First-principles data

Formula, Space group, Case, Functional, Remark, Result, experiment
ZrVSe4, "C2/m, No. 12", -, rVV10, without LO-TO splitting, highest-frequency Γ mode without LO–TO splitting 249 1/cm, -
Fr2Au6Se3S, "Cm, No. 8", -, DFT-HSE06, -, theoretical energy band gap 2.5 eV, -
InAl2N3, "P3m1, No. 156", -, PET-OMAD-S (machine-learned potential), -, cell volume per atom 12 A^3/atom, -
ordered AgBr0.2I0.8, "I4/mmm, No. 139", -1% equibiaxial strain in (110), DFT-HSE06, -, theoretical lowest direct band-gap energy E_dir 3.202 eV, -
Cs3Au3P2, R-3m, +0.75% uniaxial strain along [11-20], DFT-PBEsol, -, strain energy Es 0.085 meV per atom; axial stress under uniaxial loading (tensile positive) 0.117 GPa, -
scheelite-type BaWO4, "I41/a, No. 88", external pressure of 6 GPa, DFT-PBEsol, without LO-TO splitting, highest-frequency Γ mode without LO–TO splitting 936 1/cm, BaWO4 (I41/a) at ambient pressure: highest zone-centre phonon 925 cm⁻¹ (spontaneous Raman)
GeS2, I-42d, at 6 GPa, DFT-r2SCAN, -, cell volume per atom 20 A^3/atom, GeS2 (I-42d) at ambient pressure: volume 22.88 Å³/atom (diffraction)
RbSi, "P3m1, No. 156", -, r2SCAN+D3(BJ), -, cell volume per atom 36 A^3/atom, "RbSi (P-43n): volume 34.66 Å³/atom (293 K, diffraction)"
CdZn3S3Se, "R3m, No. 160", sheared by +1.5% between the [0001] and [11-20] axes, PET-MAD-S 1.6 (machine-learned potential), -, strain energy Es 0.273 meV per atom; τ 0.295 GPa, -
H2InCl5, "P1, No. 1", same cell size and shape as H2GaCl5, rVV10, without LO-TO splitting, highest-frequency Γ mode without LO–TO splitting 2612 1/cm, -
Mg2Cd4Se5Te, "P3m1, No. 156", -, PET-OMat-S (machine-learned potential), -, isotropic shear modulus μ (Hill approximation) 15.12 GPa; Hill-averaged Young's modulus 40.58 GPa; C11 65.15 GPa; C12 35.35 GPa; C13 28.76 GPa; C33 69.73 GPa, -
full-Heusler MnCo2Si, -, +3% equibiaxial strain in (110), DFT-HSE06, -, magnetic moment 1.3 Bohr magnetons per atom, "unstrained MnCo2Si (L2_1 Heusler, Fm-3m): saturation moment per atom 1.242 μB (5 K, SQUID magnetometry)"
TaAs2, "P6422, No. 181", -, DFT-PBEsol, -, cell volume per atom 16 A^3/atom, -
Ga4N3As, "P3m1, No. 156", "(10-10)-plane biaxial strain: +3%, cell clamped out of plane", GFN1-xTB (tight binding), -, strain energy Es 15.58 meV per atom; mean biaxial stress (tension positive) 4.961 GPa, -
AuCuAl2Se4, "I-4, No. 82", sheared by +2.25% between the [100] and [001] axes, DFT-HSE06, -, mean nearest-neighbour (NN) spacing 2.429 Å; minimum first-shell distance around Au 2.580 Å; longest Au–neighbour distance in the first coordination sphere 2.636 Å, -
LaAg3Zn, "Cm, No. 8", -, DFT-PBEsol, -, lowest ω_opt(Γ) (< 0 if imaginary) 31.23 1/cm; dimensionless electron–phonon coupling λel-ph 0.542; electron mean free path at 300 K 4.664 nm, -
Lu3ScS4F4, "I4mm, No. 107", -, DFT-PBEsol, -, direction-averaged hole mass mh (harmonic mean) 0.467 m_e; isotropic shear modulus μ (Hill approximation) 62.69 GPa; Hill-averaged Young's modulus 160.5 GPa; maximum phonon frequency at Γ (simulation cell) 401.3 1/cm; energy relative to the composition-weighted average of ScSF and LuSF in their P4/nmm forms 9.054 meV per atom; Hill-averaged Poisson ratio 0.280, -
VCrPt4, "Pmmm, No. 47", -, DFT-r2SCAN, doubtful, longest Pt–neighbour distance in the first coordination sphere 2.858 Å, -
ordered Sn0.125Ge0.125Si0.75, "R3, No. 146", -, optB88-vdW, -, theoretical energy band gap 0.0 eV, -
Cs2SrMnBr6, "Fm-3m, No. 225", -, MACE-MPA-0 (machine-learned potential), -, formation energy from the elements -1.8 eV per atom, -
CrHfAs2, "P-3m1, No. 164", -, DFT-PBEsol, -, electronic DOS in a window of about ±0.4 eV centered on the Fermi energy 0.479 states/eV per atom; isotropic shear modulus μ (Hill approximation) 71.44 GPa; Hill-averaged Young's modulus 179.5 GPa; C11 181.0 GPa; C12 78.29 GPa; C13 98.18 GPa, -
ordered CdSe0.125Te0.875, "P-4m2, No. 115", -, DFT-HSE06, -, theoretical lowest direct band-gap energy E_dir 1.449 eV, -
Ti3C2P, P63/mmc, -, revTPSS, -, electronic DOS in a window of about ±0.4 eV centered on the Fermi energy 0.379 states/eV per atom, -
Ta4AlC2As, "P-6m2, No. 187", -, MACE-MPA-0 (machine-learned potential), -, bulk modulus B 219 GPa, -
TiMoGe, "Pmmn, No. 59", -, BEEF-vdW, doubtful: it includes the strain energy of another functional's geometry, formation energy from the elements -0.4 eV per atom, -
MnHgSeTe, "P3m1, No. 156", -, DFT-r2SCAN, not the ground state; without LO-TO splitting, highest-frequency Γ mode without LO–TO splitting 216 1/cm, -
Ag2GeS3, Cc, -1% biaxial strain in the (010) plane, DFT-HSE06, -, theoretical energy band gap 1.6 eV, unstrained Ag2GeS3 (Cmc21): band gap 1.98 eV (optical absorption edge)
WAlS4, "C2/m, No. 12", -, DFT-r2SCAN, -, unit cell dimension a 11.11 Å; b 6.769 Å; length of lattice vector c 6.109 Å; ρ 4.941 g/cm³; mean nearest-neighbour (NN) spacing 2.317 Å; cell angle beta (conventional cell) 97.32 degrees, -
Pd2Cu3, "C2/m, No. 12", -, DFT-HSE06, -, theoretical energy band gap 0.0 eV, -
In2TeS4, "C2/m, No. 12", -1.5% equibiaxial strain in (001), DFT (LDA), without LO-TO splitting, highest-frequency Γ mode without LO–TO splitting 351 1/cm, -
CaZnAl4, F-43m, on the lattice of CaMgAl4, mBEEF, -, electronic DOS in a window of about ±0.2 eV centered on the Fermi energy 0.432 states/eV per atom, -
LiO8, "Cm, No. 8", external pressure of 1.5 GPa, PET-OMAD-S (machine-learned potential), -, lowest ω_opt(Γ) (< 0 if imaginary) -68.81 1/cm, -